Computed values

DFT (LDA) predicts that FeCo2Ni (space group P4/mmm) has a density of states within about 0.2 eV of the Fermi level of 0.921 states/eV per atom, a mean Fermi velocity of 2.997 10⁵ m/s, a spin polarisation near the Fermi level of -58.04 % and a largest spin moment on one atom of 2.551 μB. DFT-r2SCAN predicts that PbAl2TiO6 (space group R32) has a hole mass (harmonic mean over directions) of 1.671 m_e. DFT-PBEsol predicts that Hf3Ta2Al3 (space group P63/mcm) has a density of 11.03 g/cm³, a mean distance to the nearest neighbour of 2.757 Å, a lattice constant a of 7.960 Å, a lattice constant c of 5.370 Å and a mean distance from the Ta site to its 8 nearest neighbours of 2.752 Å. DFT-PBEsol gives YInFe2O6 (space group R32) a net magnetic moment of 0.55 μB per atom. PBE+U gives Sr2CaCr6O12 (space group P-6) a formation energy of -2.54 eV per atom. Vashishta (force field) predicts that wurtzite indium(III) phosphide (space group P63mc) (biaxially strained by +2% in the (0001) plane) has a lowest optical phonon at the zone centre (negative if imaginary) of 79.47 cm⁻¹. MACE-MPA-0 (machine-learned potential) predicts that Co2NiSi6 (space group I4/mmm) has a lowest optical phonon at the zone centre (negative if imaginary) of 137.8 cm⁻¹. DFT-PBEsol predicts that zinc-blende cadmium selenide (space group F-43m) has a volume of 28.1 Å³ per atom. Measurements on CdSe (P63mc) find a volume of 28.05 Å³/atom (diffraction). optB88-vdW gives Ba2TiO4 (space group I4/mmm) (on the lattice of Ba2HfO4) an elastic constant C33 of 110.0 GPa and an elastic constant C44 of 52.93 GPa. Stillinger-Weber (force field) predicts that a two-dimensional structure of WSSe (isotropic in-plane strain of +1.5%) has an energy relative to the unstrained cell of 6.197 meV/atom and a mean in-plane stress, positive in tension of 2.143 N/m. DFT-r2SCAN gives Co (cobalt) (space group Fd-3m) a computed band gap of 0.00 eV. As measured, Co (P63/mmc) has a band gap of 0 eV (a metal, no gap). DFT-r2SCAN gives GeSi5 (space group Imm2) a computed band gap of 0.76 eV. DFT-r2SCAN predicts that Cu3Au-type Ag3Au (remark: doubtful) has a mean Fermi velocity of 11.03 10⁵ m/s. DFT-PBE gives Fe4CoNi (space group Amm2) (+1.5% [010]/[100] shear strain) a net magnetic moment of 2.17 μB per atom. SevenNet-l3i5 (machine-learned potential) predicts that MgTa2O6 (magnesium tantalate) (space group P42/mnm) has a formation energy of -2.86 eV per atom. DFT-PBEsol predicts that NaAlTe2 (space group I4/mcm) has a mean electron effective mass of 0.28 electron masses. PET-OMat-S (machine-learned potential) predicts that MnO (manganese monoxide) (space group R-3m) (biaxially strained by -2% in the (0001) plane) has a volume of 11.2 Å³ per atom. In experiments on unstrained MnO (Fm-3m), the volume is 10.96 Å³/atom (diffraction). DFT-PBE predicts that Y2Ga3N5 (space group Immm) (remark: doubtful: it includes the strain energy of another functional's geometry) has a formation energy of -0.55 eV per atom. DFT-PBE predicts that β-BiPd has a lattice constant a of 8.919 Å, a lattice constant b of 7.305 Å, a lattice constant c of 10.76 Å, a density of 11.95 g/cm³, a mean distance to the nearest neighbour of 2.899 Å and a shortest distance from Pd to another atom of 2.890 Å. Experiment gives BiPd (Cmc21) a = 8.707, b = 7.203, c = 10.662 Å (diffraction, on the paper's own axes). Experiment gives BiPd (sobolevskite, P63/mmc) a density of 11.88 g/cm³ (X-ray density). PET-MAD-S 1.6+D3(BJ) (machine-learned potential) predicts that In2PAs (space group P-4m2) (+1.6% biaxial (110) strain at constant perpendicular cell length) has an energy relative to the unstrained cell of 5.581 meV/atom and a mean in-plane stress, positive in tension of 2.027 GPa. DFT-PBE gives PtAgCuIn (space group Pmmm) a volume of 16.6 Å³ per atom. DFT-PBEsol gives MgZnSiO4 (space group Imma) (+1.6% biaxial strain in the (001) plane, other dimensions held) a mean distance to the nearest neighbour of 1.868 Å, a shortest distance from Zn to its first shell of neighbours of 2.052 Å and a longest distance from Zn to its first shell of neighbours of 2.165 Å. DFT (LDA) gives Al4PAs3 (space group Pmm2) a volume of 21.8 Å³ per atom. DFT-PBE predicts that GeSi2O6 (space group C2) (+2.4% biaxial strain in the (001) plane) has a computed band gap of 4.47 eV.